First-principles data

quartz (silica) in P3221, no. 154, +2.4% biaxial strain in the (10-10) plane | PET-MAD-S 1.6 (machine-learned potential) | volume: 13.2 Å³ per atom [experiment: unstrained SiO2 (P3221): volume = 12.56 Å³/atom (298 K, diffraction)]
Cu2GaAlO4 in P-3m1, no. 164 | DFT-PBEsol | volume: 10.4 Å³ per atom
Zr3Ge3N8 in Imm2, no. 44, -1% uniaxial strain along [001] | DFT-PBE | longest distance from Zr to its first shell of neighbours: 2.271 Å | mean transverse strain: 0.276 %
SrMg2 in P63/mmc, no. 194 | DFT (LDA) | volume: 29.1 Å³ per atom [experiment: volume = 31.40 Å³/atom (diffraction)]
Ge2Ga2Te5 in P-3m1, no. 164 | rev-vdW-DF2 | density of states within about 0.2 eV of the Fermi level: 0.393 states/eV per atom
TaWSe2Te2 in P3m1, no. 156 | DFT-r2SCAN | density of states within about 0.2 eV of the Fermi level: 0.470 states/eV per atom
Y3AlO6 in Cm | MACE-MPA-0 (machine-learned potential) | formation energy: -3.45 eV per atom
wurtzite aluminum nitride in P63mc, no. 186, -2% uniaxial strain along [0001] | PET-OMat-S (machine-learned potential) | volume: 10.5 Å³ per atom [experiment: unstrained AlN (P63mc): volume = 10.43 Å³/atom (diffraction)]
NiCu3 in Cmmm, no. 65, +1.2% biaxial strain in the (100) plane | EAM (force field) | energy relative to the unstrained cell: 2.734 meV/atom | mean in-plane stress, positive in tension: 3.085 GPa
Na2AgMnO3 in P42/mnm, no. 136 | PBE+U | net magnetic moment: 0.54 μB per atom
PdMnSb in I-4m2, no. 119, on the lattice of CuMnSb | WC | density of states within about 0.4 eV of the Fermi level: 0.438 states/eV per atom | largest spin moment on one atom: 4.061 μB [experiment: unstrained PdMnSb (F-43m): ordered moment = 3.95 μB (for Mn, XMCD sum rules)]
silver iodide-IV, +3% biaxial strain in the (001) plane | PBE+D3(BJ) | strain normal to the (001) plane: -4.799 %
RuCo6Ni in Pm, -0.75% uniaxial strain along [001] | DFT-PBEsol | longest distance from Co to its first shell of neighbours: 2.529 Å | mean transverse strain: 0.160 %
EuPd2Sn2 in P4/nmm, -0.75% biaxial strain in the (100) plane | PET-OMat-S (machine-learned potential) | volume: 23.2 Å³ per atom
stannite-type copper manganese tin selenide | RPBE | density of states within about 0.2 eV of the Fermi level: 0.187 states/eV per atom | spin polarisation near the Fermi level: 10.00 % | largest spin moment on one atom: 3.969 μB
Co2CuAl in P4/mmm, no. 123 | PW91 | density of states within about 0.2 eV of the Fermi level: 1.250 states/eV per atom | spin polarisation near the Fermi level: -73.01 % | largest spin moment on one atom: 0.664 μB
Na6AsPSe8 in P-4, no. 81, -1.5% biaxial strain in the (001) plane | MACE-MPA-0 (machine-learned potential) (remark: doubtful) | volume: 25.4 Å³ per atom
SnSiSe4 in P-3m1 | MACE-MPA-0 (machine-learned potential) (remark: without LO-TO splitting) | highest zone-center phonon frequency: 453 cm⁻¹
Hf2N2ClBr, isolated sheet | DFT-PBE | calculated smallest direct gap: 2.438 eV
Sn2GeSeTe2 in P-3m1, no. 164 | DFT (LDA) | volume: 27.5 Å³ per atom
luzonite-type Ga3InP4 | PET-OMAD-S (machine-learned potential) | shear modulus (Hill average): 38.86 GPa | Young's modulus (Hill average): 99.35 GPa | elastic constant C11: 109.2 GPa | elastic constant C12: 57.51 GPa | elastic constant C44: 51.04 GPa | Poisson's ratio (Hill average): 0.279
zirconium diselenide, isolated sheet, -2.4% uniaxial strain along a shortest lattice vector | DFT-PBE | energy relative to the unstrained cell: 4.935 meV/atom | uniaxial stress, positive in tension: -1.598 N/m
In5P3As2 in Cm, no. 8, -0.5% uniaxial strain along [001] | DFT-r2SCAN | volume: 26.7 Å³ per atom
fcc cobalt | revPBE | elastic Debye temperature: 466.2 K [experiment: Debye temperature = 410 K (cubic)]
zirconium titanate in Cm, no. 8, +2% biaxial strain in the (001) plane | DFT-PBEsol | volume: 13.5 Å³ per atom
Ba3SnTi2O9 in P4/mmm, no. 123 | DFT-PBEsol | calculated smallest direct gap: 1.937 eV
CoNiSi2 in Pmn21, no. 31, on the lattice of PtNiSi2 | optB88-vdW | density of states within about 0.2 eV of the Fermi level: 0.431 states/eV per atom
defect chalcopyrite mercury thiogallate, +1.5% biaxial strain in the (001) plane, other dimensions held | DFT-PBEsol | static dielectric constant: 11.9
K2NiF4-type barium orthoplumbate | HSE06@PBE | calculated band gap: 2.26 eV [experiment: band gap = 1.7 eV (tetragonal, powder)]
titanium orthosilicate in Cmmm, no. 65 | rigid-ion Morse (force field) | lowest optical phonon at the zone centre (negative if imaginary): 38.45 cm⁻¹
Ti2VCu3 in P3m1, no. 156, at 6 GPa | DFT (LDA) | lattice constant a: 2.538 Å | lattice constant c: 13.18 Å | density: 7.618 g/cm³ | mean distance to the nearest neighbour: 2.521 Å
Fe4Co3Ni in Cmmm, no. 65 | MACE-MPA-0 (machine-learned potential) | bulk modulus: 196 GPa